At the an independent-particle absorption spectrum (r2SCAN+rVV10, shifted to HSE06's gap) level, HgIn₂Se₂ [P6̄m2] shows a birefringence Δn at 589 nm of 0.305, an optical constant n at 589 nm of 3.12 and a calculated absorption onset relative to the band gap of 0.08 eV.
According to r²SCAN, Pb₃GeS₄ [Pm3̄m] has a formation energy per atom of -0.47 eV per atom.
At the r2SCAN+rVV10 level, CsLiHfZrS₅ [Cm] shows a magnetic moment of 0.00 μB per atom.
According to r²SCAN, PdSiS [Pca2₁] has a formation energy per atom of -0.57 eV per atom.
According to r2SCAN+rVV10, defect chalcopyrite ZnIn₂Se₄ has a lowest zone-center optical phonon frequency of 67 cm^-1 and a highest Γ-point phonon frequency including LO–TO splitting of 239 cm^-1.
Experimentally, InTe (Fm-3m) has a volume of 29.22 Å³/atom (diffraction). According to HSE06, InTe [R3̄m] has a cell volume per atom of 39.0 Å3/atom.
At the PBEsol, Reuss's bound at 300 K level, PrOs₂B₂ [Fddd] shows a BR (300 K, PBEsol) of 200 GPa.
According to r2SCAN+rVV10, from the optical spectrum, PtTl₂Bi₂ [P4bm] has a Drude plasma frequency of 3.35 eV.
At the r²SCAN level, YFeNiPt₃ [P6̄m2] shows a ρ_calc of 13.05 g/cm³, a cohesive energy of the solid of 5.68 eV per atom and a total DOS at the Fermi energy of 0.662 per eV per atom.
According to r²SCAN, CuTaO₃ [R3̄c] has a magnetic moment of 0.00 μB per atom.
According to r2SCAN+D4, averaged at 300 K, ordered WSe₁.₅S₀.₅ [P6̄m2] has an avg. mh* of 1.18 m0.
At the r2SCAN+rVV10 with independent particles and r2SCAN+rVV10's gap level, ordered Mg₀.₂₅Cd₀.₇₅Se [P4̄3m] shows an ion-clamped dielectric constant within the independent-particle approximation (IPA) of 6.02 and a polarization anisotropy of the absorption onset of 0.00 eV.